Computed values

DFT-PBEsol predicts that Sr2ZnAs2 (P3m1) has a volume of 28.7 A^3/atom.
DFT-PBEsol gives NiCu2In4 (R-3m) a bulk modulus B of 83 GPa.
DFT-r2SCAN gives BeCu2Br4 (I-42m) a CBM effective mass of 0.28 m0.
r2SCAN+D3(BJ)-ATM predicts that MgZnGeSe4 (I-4) has a hole effective mass (harmonic mean over directions) of 0.625 m0.
MEAM (force field) predicts that 27R-silicon carbide (R3m) (ε = +3% along [1-100], all other strain components zero) has an elastic strain energy of 12.53 meV atom⁻¹ and an axial stress under uniaxial loading (tensile positive) of 12.72 GPa.
r2SCAN-L gives HfZrO4 (Cmmm) (+1.5% biaxial strain in the (100) plane, other dimensions held) an elastic strain energy of 9.250 meV atom⁻¹ and a half-trace of the in-plane stress tensor (compression negative) of 8.255 GPa.
SevenNet-0 (machine-learned potential) predicts that CdHg2Zn2S5 (R3m) has a ΔE_f of -0.47 eV atom⁻¹.
DFT-r2SCAN predicts that CaMn2NAs (Cmcm) has a highest spin magnetic moment among all atomic sites of 3.309 μ_B.
PET-MAD-S 1.6 (machine-learned potential) predicts that Zr2ZnGa5 (Cmmm) (remark: without LO-TO splitting) has a top zone-centre optical mode of 258 cm^-1.
PBEsol+DMFT predicts that Mn2InAl (P4/mmm) has a largest long-lived d-shell local moment in the paramagnetic state of 2.657 μ_B and a largest instantaneous d-electron local moment of 3.026 μ_B.
DFT-PBEsol predicts that Ni6BSn2 (Fm-3m) (remark: without LO-TO splitting) has a top zone-centre optical mode of 647 cm^-1.
DFT-r2SCAN gives Ni5Ag3 (Cmmm) (in the Pd5Ag3 lattice) (remark: without LO-TO splitting) a top zone-centre optical mode of 163 cm^-1.
OFR2 gives PtCu (Pm-3m) a density of states N(E) averaged over approximately E_F ± 0.2 eV of 1.262 states/eV per atom and an average electron speed at the Fermi level of 2.934 10⁵ m/s.
DFT-PBEsol gives Pb2Sb2O4BrCl (Amm2) (-0.8% uniaxial strain parallel to [001]) (remark: without LO-TO splitting) a top zone-centre optical mode of 548 cm^-1.
DFT-HSE06 predicts that CaPbHfZrO6 (Cm) has a theoretical energy gap of 4.45 eV.
DFT-HSE06 gives K2AlO2F (P-3m1) (in the K2RhO2F lattice) a theoretical direct band gap of 5.292 eV.
RS-DDH gives cuprite (dicopper oxide) ((111) biaxial strain, ε_∥ = +3%, ε_⊥ = 0) a theoretical energy gap of 1.49 eV. In the lab, unstrained Cu2O (Pn-3m) shows a band gap of 2.1 eV (298 K).
DFT-PBEsol predicts that AgZn2AlTe4 (I-42m) has a θ_D^el of 209.7 K.
DFT-HSE06 predicts that LuGaO3 (R-3c) has a theoretical direct band gap of 5.600 eV and a hole effective mass (harmonic mean over directions) of 1.125 m0.
DFT-r2SCAN predicts that Cu2ZnSnS4 (I-4) (-1.2% biaxial strain in the (001) plane) has a volume of 19.6 A^3/atom. In experiments on unstrained Cu2ZnSnS4 (I-4), the volume is 20.02 Å³/atom (293 K, diffraction).
DFT-PBEsol predicts that Na2CuPS4 (I-42m) has a volume of 21.2 A^3/atom.
DFT-r2SCAN predicts that HfZrZnIn (I4/mmm) (at a pressure of 15 GPa) (remark: without LO-TO splitting) has a top zone-centre optical mode of 242 cm^-1.
Stillinger-Weber (force field) gives Hg2Zn4S3Se3 (P3m1) (+1% uniaxial strain parallel to [0001]) (remark: without LO-TO splitting) a top zone-centre optical mode of 444 cm^-1.
DFT-HSE06 gives open-framework silicon (Si24) ((010)-plane biaxial strain: +0.5%) a longest Si–neighbour distance in the first coordination sphere of 2.380 Å and an out-of-plane strain ε_⊥ for the (010) orientation of -0.197 %.